{"compound": "tetragonal MnGaAl", "space_group": "P42/mmc, No. 131", "method": "r²SCAN", "density of states within about 0.4 eV of the Fermi level [states/eV per atom]": 0.434, "spin polarisation near the Fermi level [%]": -17.56, "largest spin moment on one atom [μB]": 2.366}
{"compound": "KNaTeBr6", "space_group": "P312", "system": "(11-20) surface, 3.7 Å film", "method": "r2SCAN+rVV10", "surface energy [J/m2]": 0.32}
{"compound": "monoclinic Sc3Zn4Al2(010)", "space_group": "C2/m, No. 12", "system": "6.5 Å slab", "method": "PBEsol", "work function [eV]": 4.15}
{"compound": "hexagonal Ru7Co", "space_group": "P-6m2, No. 187", "method": "PBEsol", "lattice constant a [Å]": 2.678, "lattice constant c [Å]": 16.75}
{"compound": "rhombohedral Ba8Sr6Ir(11-20)", "space_group": "R-3, No. 148", "system": "11.4 Å slab", "method": "mBEEF", "work function [eV]": 2.45}
{"compound": "trigonal NbTi2C3(10-10)", "space_group": "P-3m1, No. 164", "system": "8.0 Å slab", "method": "HSE06", "work function [eV]": 4.03}
{"compound": "rhombohedral PtPd2Ni4", "space_group": "R3m, No. 160", "method": "TM", "density of states within about 0.4 eV of the Fermi level [states/eV per atom]": 1.181, "spin polarisation near the Fermi level [%]": -62.55, "largest spin moment on one atom [μB]": 0.869}
{"compound": "MnFeAlB2", "space_group": "C2/m", "method": "optB88-vdW", "remark": "doubtful: it includes the strain energy of another functional's geometry", "energy of mixing from Mn2AlB2 and Fe2AlB2 in the Cmmm structure [meV/atom]": 11.55}
{"compound": "V6Mo2Mn", "space_group": "C2/m", "system": "(010) surface, 8.5 Å film", "method": "HSE06", "work function [eV]": 4.97}
{"compound": "rhombohedral Y5N(11-20)", "space_group": "R-3m, No. 166", "system": "5.2 Å slab", "method": "HSE06", "theoretical band gap [eV]": 0.00}
{"compound": "BaAl2Ga2O7", "space_group": "P63/m", "method": "r²SCAN", "elastic constant C33 [GPa]": 317.6, "elastic constant C44 [GPa]": 76.85, "energy of mixing from BaGa4O7 and BaAl4O7 in the P63/m structure [meV/atom]": 17.41, "Poisson's ratio (Hill average)": 0.287, "longitudinal speed of sound in a polycrystal [km/s]": 7.298, "transverse speed of sound in a polycrystal [km/s]": 3.991}
{"compound": "tetragonal Li2InSbSe4", "space_group": "I-4m2, No. 119", "method": "MACE-MPA-0 (machine-learned potential)", "remark": "doubtful: the cell and its end members may not have kept one structure", "energy of mixing from LiInSe2 and LiSbSe2 in the I41/amd structure [meV/atom]": -2.237}
{"compound": "TiMo2S6", "space_group": "Cm", "system": "Bi substituting for Mo (site 2 of 2), 1 in 6", "method": "r²SCAN", "remark": "doubtful: it includes the strain energy of another functional's geometry", "substitution energy [eV]": 4.50}
{"compound": "tetragonal MoNi2Al", "space_group": "P4/mmm, No. 123", "method": "LDA", "density of states within about 0.2 eV of the Fermi level [states/eV per atom]": 0.806, "mean Fermi velocity [10⁵ m/s]": 3.887}
{"compound": "trigonal Ti4CP2N", "space_group": "P-3m1, No. 164", "system": "sulfur on the phosphorus site, 1 of 8 replaced", "method": "PBEsol", "density of states within about 0.4 eV of the Fermi level [states/eV per atom]": 0.400}
{"compound": "HfNbSeTe3", "space_group": "Pm", "system": "neutral Nb vacancy, 24-atom cell, from the pure elements", "method": "PET-OMAD-S (machine-learned potential)", "remark": "doubtful: it includes the strain energy of another functional's geometry", "formation energy [eV]": 2.81}
{"compound": "tetragonal Ni3Fe(110)", "space_group": "P4/mmm, No. 123", "system": "5.2 Å slab", "method": "r²SCAN", "density of states within about 0.2 eV of the Fermi level [states/eV per atom]": 0.984, "spin polarisation near the Fermi level [%]": -68.18, "largest spin moment on one atom [μB]": 3.302}
{"compound": "rhombohedral TiIr2RhAl4(11-20)", "space_group": "R-3m, No. 166", "system": "8.5 Å slab", "method": "HSE06", "remark": "not the ground state", "density of states within about 0.2 eV of the Fermi level [states/eV per atom]": 0.336, "spin polarisation near the Fermi level [%]": -2.66}
{"compound": "Zr2MoCu", "system": "(110) film, about 7 Å thick", "method": "vdW-DF3-opt2", "density of states within about 0.2 eV of the Fermi level [states/eV per atom]": 1.097}
{"compound": "LiSrCrF6", "space_group": "P312", "system": "neutral F vacancy, 27-atom cell", "method": "SCAN+rVV10", "net spin moment of the cell [μB]": 10, "largest spin moment on one atom [μB]": 3.553}
{"compound": "orthorhombic Sc7As2Te2", "space_group": "Imm2, No. 44", "system": "neutral tellurium-site vacancy (7-fold site), supercell size: 33 atoms", "method": "BEEF-vdW", "remark": "doubtful: the average over energy may be far from the value at the Fermi level itself, and can even change the other way", "density of states within about 0.4 eV of the Fermi level [states/eV per atom]": 1.072}
{"compound": "rhombohedral Hf2AlN", "space_group": "R-3m, No. 166", "system": "neutral hafnium-site vacancy, supercell size: 28 atoms", "method": "PBEsol", "density of states within about 0.4 eV of the Fermi level [states/eV per atom]": 0.344}
{"compound": "monoclinic Cd2HgO3", "space_group": "Cc, No. 9", "method": "HSEsol", "remark": "doubtful: it includes the strain energy of another functional's geometry", "energy of mixing from HgO and CdO in the C2/c structure [meV/atom]": 31.33}
{"compound": "tetragonal NiSb2O6(100)", "space_group": "P42/mnm, No. 136", "system": "7.0 Å slab", "observed": "NiSb2O6 (tetragonal trirutile, P42/mnm): band gap = 3.2 eV (powder, nanostructure, UV-vis absorption)", "method": "HSE06", "theoretical band gap [eV]": 2.73}